Benchmark for alpha-PtI4

Volume
- calculated, r2SCAN+rVV10: 34.88 Å³/atom
- measured: 34.80 Å³/atom (diffraction)